First-principles data

| compound | symmetry | case | theory | remark | result | experiment |
|---|---|---|---|---|---|---|
| YScCSe | R3m, #160 | (11-20)-oriented surface, t_film = 8.9 Å | HSE06 | - | theoretical lowest direct bandgap 1.335 eV | - |
| ZnInAsTe | R3m, #160 | (11-20)-oriented surface, t_film = 4.3 Å | HSE06 | - | theoretical lowest direct bandgap 2.535 eV | - |
| KAuBr3 | C2/m | (100) surface, 5.4 Å film | optB88-vdW | - | theoretical lowest direct bandgap 0.593 eV | - |
| CaAuBi | F-43m, #216 | (110)-oriented surface, t_film = 4.8 Å | HSE12s | doubtful: the gap is so narrow that the bands may be crossed or inverted | theoretical lowest direct bandgap 0.118 eV | - |
| InSnSb | P3m1, #156 | (11-20)-oriented surface, t_film = 4.3 Å | HISS+SOC | doubtful | theoretical lowest direct bandgap 0.571 eV | - |
| Hf2ZrTiSe8 | C2/m | sheet, 2 layers | HLE17 | - | theoretical lowest direct bandgap 0.434 eV | - |
| PtGeTe | Pca21 | (010) surface, 6.3 Å film | HSE06 | - | theoretical lowest direct bandgap 1.115 eV | - |
| RbSb | P212121 | (001) surface, 12.7 Å film | sX-LDA | - | theoretical lowest direct bandgap 0.966 eV | bulk RbSb (P212121): band gap 0.88 eV |
| PbS | P21/m | (010) surface, 4.0 Å film | PBEsol | - | theoretical lowest direct bandgap 1.641 eV | bulk PbS (rocksalt, Fm-3m): smallest direct gap 0.41 eV (300 K, direct) |
| Ta2Se3 | P21/m, #11 | (010)-oriented surface, t_film = 10.1 Å | HSE12 | - | theoretical lowest direct bandgap 0.690 eV | - |
| TiSiO4 | P-421m, #113 | - | HSE06 | - | theoretical lowest direct bandgap 3.399 eV | - |
| BeAg2SnSe4 | I-4 | - | HSE06 | - | theoretical lowest direct bandgap 1.418 eV; hole effective mass (harmonic mean over directions) 0.386 m0 | - |
| Ga4TeS3 | Cm, #8 | - | HISS+SOC | - | theoretical lowest direct bandgap 2.332 eV | - |
| Pb4Cd2Se5Te | P-3m1, #164 | - | optB88-vdW | - | theoretical lowest direct bandgap 0.513 eV | - |
| HfTiS4 | P21, #4 | - | PBEsol | - | theoretical lowest direct bandgap 0.558 eV | - |
| Mg2GeSiO6 | P21/c, #14 | - | HSE06 | - | theoretical lowest direct bandgap 6.293 eV | - |
| Al2O3 | P63/mmc | (10-10) surface, 5.2 Å film | r2SCAN+D3(BJ) | - | theoretical lowest direct bandgap 3.815 eV | bulk Al2O3 (α (sapphire), R-3c): band gap 8.8 eV |
| AlB2PAs2 | Imm2 | - | LDA | - | theoretical lowest direct bandgap 1.261 eV | - |
| Rb2ZrBr6 | - | (111)-oriented slab, slab thickness of about 12 Å, indexed in the ordered cell, Rb atoms nearest the surface replaced with Tl | HISS | - | theoretical lowest direct bandgap 4.367 eV | - |
| SrSn2Te3 | C2/m | (010) surface, 13.7 Å film | HSE06 | - | theoretical lowest direct bandgap 0.485 eV | - |
| tetragonal double perovskite Sr2ZnWO6 | - | (100)-oriented surface, t_film = 8.3 Å | HSE12s | - | theoretical lowest direct bandgap 4.003 eV | - |
| AgCuTl2Cl6 | I4/mmm, #139 | (100)-oriented surface, t_film = 6.9 Å | HSE06 | - | theoretical lowest direct bandgap 1.056 eV | - |
| BaPdS2 | Cmcm, #63 | - | mTASK | - | theoretical lowest direct bandgap 0.774 eV | - |
| TiSn3S7Se | Pm | - | HSE06+D3 | - | theoretical lowest direct bandgap 1.469 eV | - |
| RbSb2Se4 | P-1 | - | optPBE-vdW | - | theoretical lowest direct bandgap 1.623 eV | - |
| BaGeOsO6 | P312, #149 | - | HSE06 | - | theoretical lowest direct bandgap 1.627 eV | - |
| AgZnGaTe3 | Cm, #8 | (010)-oriented surface, t_film = 6.5 Å | PBEsol | - | theoretical lowest direct bandgap 1.041 eV | - |
| Sr2Ta2O7 | C2/m | - | OFR2 | - | theoretical lowest direct bandgap 4.741 eV | Sr2Ta2O7 (Cmcm): band gap 4.6 eV |
| Mo2N3 | Cm, #8 | (010)-oriented surface, t_film = 8.5 Å | HSE06 | - | theoretical lowest direct bandgap 0.801 eV | - |
| InSbS2Se | P21/m, #11 | two-dimensional crystal, 2 ML | HSEsol | - | theoretical lowest direct bandgap 2.097 eV | - |
| B4P3As | P3m1, #156 | (11-20)-oriented surface, t_film = 6.5 Å | PBEsol | - | theoretical lowest direct bandgap 1.355 eV | - |
| YInO3 | Pnma, #62 | (001)-oriented surface, t_film = 10.9 Å | r2SCAN+D3(BJ) | - | theoretical lowest direct bandgap 2.503 eV | - |